When Yb on α-Ga2O3(0001) is calculated with r2SCAN, the interface energy is -6.57 J/m².
We ran r2SCAN on Ba3(AsO4)2 (R-3m) and found that its thermal pressure at 300 K (a) is 3.5 MPa/K, its thermal pressure at 300 K (b) is 3.5 MPa/K and its thermal pressure at 300 K (c) is 3.0 MPa/K.
When Bi6CoO8(SO4)2 (C2) is calculated with r2SCAN+U, the rms displacement along one axis at 298 K (Bi) is 0.091 Å, the rms displacement along one axis at 298 K (Co) is 0.113 Å, the rms displacement along one axis at 298 K (S) is 0.104 Å and the rms displacement along one axis at 298 K (O) is 0.134 Å.
When AgInAlSe4 (I-4) is calculated with r2SCAN+rVV10 (remark: elastically unstable), the elastic constant (C11) is 29.7 GPa.
We ran r2SCAN + SOC on CrPt6Ag (P4/mmm) and found that its magnetic anisotropy constant is -6.14 MJ/m³ and its magnetic anisotropy energy is -4.7 meV per magnetic atom.
When 189Os Mössbauer spectroscopy of AcOsAl4Si2 (P4/mmm) is calculated with r2SCAN, the quadrupole coupling (Os) is -2.67 mm/s, the field gradient Vzz (Os) is -3.75 ×10²¹ V/m² and the field gradient's asymmetry (Os) is 0.00.
We ran r2SCAN on CaHfSi2O7 (C2) and found that its rms displacement along one axis at 0 K (Ca) is 0.052 Å, its rms displacement along one axis at 0 K (Hf) is 0.028 Å, its rms displacement along one axis at 0 K (Si) is 0.040 Å and its rms displacement along one axis at 0 K (O) is 0.056 Å.
We ran r2SCAN on SrFeF6 (R-3m) and found that its spin wave stiffness is 187 meV Å² and its exchange stiffness is 3.0 pJ/m.
When a native O interstitial in MgPd2PtO6 (Cmmm) is calculated with r2SCAN with HSE06 band edges (remark: further charges may be stable), the transition level above valence band (+2/0) is 0.05 eV.
We ran r2SCAN + SOC on CrSe3 (P2_1/m) and found that its orbital moments (spins along b, Cr) is 0.003 μB and its orbital moments (spins along [1 0 0.91], Cr) is 0.006 μB.
When 197Au Mössbauer spectroscopy of Na2Au2Zn (Immm) is calculated with r2SCAN, the quadrupole splitting (Au) is -3.89 mm/s, the field gradient Vzz (Au) is -34.1 ×10²¹ V/m² and the field gradient's asymmetry (Au) is 0.68.
When 197Au Mössbauer spectroscopy of BaAuPuS3 (Cmcm) is calculated with r2SCAN, the quadrupole splitting (Au) is -1.78 mm/s, the field gradient Vzz (Au) is -15.6 ×10²¹ V/m² and the field gradient's asymmetry (Au) is 0.68.
When the HfS2/BiTeCl vdW heterojunction is calculated with r2SCAN+rVV10 with HSE06 band edges (remark: this method failed a lab check: barrier for holes), the hole barrier from the lower sheet into the upper is -0.293 eV.
We ran r2SCAN+rVV10 on P-43m Cu3VS4(110) on Pnma YCrO3(100) and found that its work of separation is 0.92 J/m² and its interface dipole is 1.79 eV.
We ran r2SCAN on 193Ir Mössbauer spectroscopy of Cs2RbIrO4 (I-4m2) and found that its quadrupole splitting (Ir) is 4.13 mm/s, its field gradient Vzz (Ir) is 26.8 ×10²¹ V/m² and its field gradient's asymmetry (Ir) is 0.00.
We ran r2SCAN on Na3VOS3 (Cmc2_1) (at 300 K) and found that its lattice thermal conductivity (a) is 1.4 W/(m K) and its lattice thermal conductivity (c) is 1.8 W/(m K).
When CoNiPd4 (C2/m) is calculated with r2SCAN, the field gradient Vzz (Co) is -4.38 ×10²¹ V/m², the field gradient's asymmetry (Co) is 0.52, the quadrupole coupling size (Co) is 44.4 MHz, the highest NQR line (Co) is 9.25 MHz, the field gradient Vzz (Ni) is 1.45 ×10²¹ V/m² and the field gradient's asymmetry (Ni) is 0.72.
When N replacing O in RbNbO3 (P4mm) (site 2c at 0.5 0 0.6) is calculated with r2SCAN with HSE06 band edges, the zero phonon line (hole capture at charge -1) is 1.55 eV.
We ran r2SCAN on SrInAsO (P63mc) and found that its hole polaron mass is 0.69 m_e.
We ran HSE06 + SOC on positive charge carriers (holes) in SrCa2PN (P4/mmm) and found that its highest power factor over relaxation time (300 K) is 5.2 ×10¹⁰ W/(m K² s), its highest power factor over relaxation time (600 K) is 17 ×10¹⁰ W/(m K² s) and its highest power factor over relaxation time (900 K) is 33 ×10¹⁰ W/(m K² s).
When amorphous AlNbO4 on monolayer WS2 is calculated with r2SCAN (remark: a learned potential made the glass; this method failed its lab check), the insulator density is 3.511 g/cm³ and the insulator's optical permittivity is 3.348.
When Sr2Pd7 (R-3m) is calculated with r2SCAN, the universal anisotropy index is 0.09.
When BaPd(PO4)2 (C2/m) is calculated with r2SCAN, the rms displacement at 298 K (P, a) is 0.069 Å, the rms displacement at 298 K (P, b) is 0.065 Å, the rms displacement at 298 K (P, c) is 0.070 Å, the rms displacement at 298 K (O, a) is 0.101 Å, the rms displacement at 298 K (O, b) is 0.102 Å and the rms displacement at 298 K (O, c) is 0.092 Å.
We ran G0W0 and the Bethe-Salpeter equation, for the lowest exciton, which may be dark or indirect on LiCu3TiS4 (P-43m) (on the r2SCAN structure) (remark: estimated for the indirect exciton, with the direct one at 2.64 eV) and found that its theoretical optical gap is 2.26 eV. Measurements on it find a band gap of 2.23 eV (powder, diffuse reflectance).
When BaAgAuGeS4 (C2) is calculated with r2SCAN+rVV10, the rms displacement along one axis at 298 K (Ag) is 0.165 Å, the rms displacement along one axis at 298 K (Ba) is 0.125 Å, the rms displacement along one axis at 298 K (Au) is 0.130 Å, the rms displacement along one axis at 298 K (Ge) is 0.103 Å and the rms displacement along one axis at 298 K (S) is 0.119 Å.
When ordered Cd0.2Zn0.8S (P3m1) is calculated with r2SCAN + SOC, the undoped Seebeck coefficient (900 K) is -694 μV/K.
We ran HSE06 + SOC on positive charge carriers (holes) in Cu2SiO3 (Imm2) and found that its highest power factor over relaxation time (300 K) is 15 ×10¹⁰ W/(m K² s), its highest power factor over relaxation time (600 K) is 27 ×10¹⁰ W/(m K² s) and its highest power factor over relaxation time (900 K) is 29 ×10¹⁰ W/(m K² s).
We ran r2SCAN on 193Ir Mössbauer spectroscopy of AlSnIrO6 (P-31c) and found that its quadrupole splitting (Ir) is 1.96 mm/s, its field gradient Vzz (Ir) is 12.7 ×10²¹ V/m² and its field gradient's asymmetry (Ir) is 0.00.
When Hf2AgAu (Pmma) is calculated with r2SCAN, the field gradient Vzz (Au) is -15.8 ×10²¹ V/m², the field gradient's asymmetry (Au) is 0.31, the quadrupole coupling size (Au) is 209 MHz and the highest NQR line (Au) is 106 MHz.
When electrons in CsDyS2 (P63/mmc) is calculated with r2SCAN + SOC, the Seebeck coefficient at 300 K (doping 1e+21 per cm³) is -37 μV/K.
When Ti3Co2Rh (P4/mmm) is calculated with r2SCAN + SOC, the orbital moments (spins along a, Rh) is 0.008 μB.
We ran GW (G₀W₀@r2SCAN) on Ag2CuAsO4 (P1) and found that its theoretical least direct gap is 1.49 eV, its quasiparticle weight at valence top is 0.60, its quasiparticle weight at conduction bottom is 0.64, its theoretical band gap with spin-orbit coupling is 0.85 eV and its theoretical least direct gap with spin-orbit coupling is 1.47 eV.